Computed values

[DFT (PBE)] Nd2CoO4 [I4/mmm]: cell length a = 3.772 angstrom, c-axis length = 12.52 angstrom, density = 7.671 g cm⁻³, average nearest-neighbor distance ⟨dNN⟩ = 2.100 angstrom
[SevenNet-l3i5 (machine-learned potential)] β-LiAl [Fd-3m], -0.75% biaxial strain in the (001) plane (remark: without LO-TO splitting): highest optical phonon frequency at Γ = 380 cm^-1
[DFT (PBE)] GaAl2BN4 [P1] (remark: doubtful: the cells may differ in a second way, such as a distortion that only some of them made, so their differences needn't come from the stated change): atomic volume = 10.1 Å³ per atom
[rev-vdW-DF2] SnGeTe4 [Cmc21], +1.5% biaxial strain in the (010) plane, other dimensions held: density of states within about 0.4 eV of the Fermi energy = 0.462 states/eV per atom
[DFT (PBEsol)] RhCo11 [Pmm2], at 5 GPa: density of states within about 0.4 eV of the Fermi energy = 1.073 states/eV per atom, degree of spin polarisation around EF = -29.79 %, highest spin magnetic moment among all atomic sites = 1.639 Bohr magnetons
[MACE-MPA-0 (machine-learned potential)] Mg7Ta [Fm-3m]: vL (polycrystal) = 4.921 km s⁻¹, polycrystalline transverse sound velocity = 2.660 km s⁻¹, Debye temperature (elastic) = 320.1 K
[PET-OMat-S (machine-learned potential)] MnNiC2O6 [R-3]: bulk modulus K = 109 GPa
[DFT (PBEsol)] HfZrTiN3 [P3m1], +1.5% biaxial strain in the (0001) plane: out-of-plane strain ε⊥ for the (0001) orientation = -1.219 %
[r2SCAN meta-GGA] Mg2V3FeO8 [C2/m]: highest spin magnetic moment among all atomic sites = 4.050 Bohr magnetons
[MACE-MPA-0 (machine-learned potential)] MgZnSi2O6 [R3]: Hill shear modulus = 89.55 GPa, modulus of elasticity (Hill average) = 230.2 GPa, elastic tensor component C11 = 392.2 GPa, elastic tensor component C12 = 142.0 GPa, elastic tensor component C13 = 71.90 GPa, elastic tensor component C33 = 288.2 GPa
[DFT (PBEsol)] cubic Laves phase YAl2, -1% biaxial strain in the (001) plane: calculated band gap = 0.00 eV [experiment: unstrained YAl2 (Fd-3m): band gap = 0 eV (a metal, no gap)]
[MACE-MPA-0 (machine-learned potential)] RbPb2O6I [Fm-3m]: heat of formation = -0.87 eV/atom
[HSEsol] WMo2Si6 [C222], +0.75% biaxial strain in the (010) plane: calculated direct band gap = 1.096 eV
[AM05] Sr2ZrPbO6 [P4/mmm]: heat of formation = -2.48 eV/atom
[rev-vdW-DF2] PtPdSe4 [P21/c]: heat of formation = -0.24 eV/atom
[r2SCAN meta-GGA] GeSi3 [P-4m2]: bulk modulus K = 91 GPa
[r2SCAN meta-GGA] TiSiO4 [Cmmm], +0.5% biaxial strain in the (001) plane: electron band mass = 0.91 m_e
[r2SCAN meta-GGA] ZrMoCSi [R3m]: heat of formation = -0.42 eV/atom
[PBE+D3(BJ)] CdHgCl4 [C2/m]: atomic volume = 25.5 Å³ per atom
[DFT (PBEsol)] AlCu [P-6m2], +2% uniaxial strain along [1-100], other dimensions held: density of states within about 0.2 eV of the Fermi energy = 0.253 states/eV per atom, avg. Fermi velocity vF = 8.397 10⁵ m/s, E_strain = 3.158 meV atom⁻¹, uniaxial tensile stress (negative in compression) = 3.208 GPa
[DFT (PBEsol)] NaH [Fm-3m], +2.4% uniaxial strain along [001]: ε(0) = 9.9
[DFT-LDA] ScVMo2 [P2/m], -1.5% biaxial strain in the (010) plane: density of states within about 0.2 eV of the Fermi energy = 1.050 states/eV per atom, avg. Fermi velocity vF = 3.747 10⁵ m/s
[DFT (PBEsol)] antiperovskite Cr3GaN [Pm-3m]: Poisson's ratio (Voigt–Reuss–Hill average) = 0.294, vL (polycrystal) = 7.612 km s⁻¹, polycrystalline transverse sound velocity = 4.108 km s⁻¹, Debye temperature (elastic) = 618.0 K
[DFT (PBEsol)] trigonal Te [P3121], +0.75% uniaxial strain along [1-100] (remark: without LO-TO splitting): highest optical phonon frequency at Γ = 126 cm^-1 [experiment: unstrained Te (P3221): highest zone-centre phonon = 141 cm⁻¹ (Raman at room temperature)]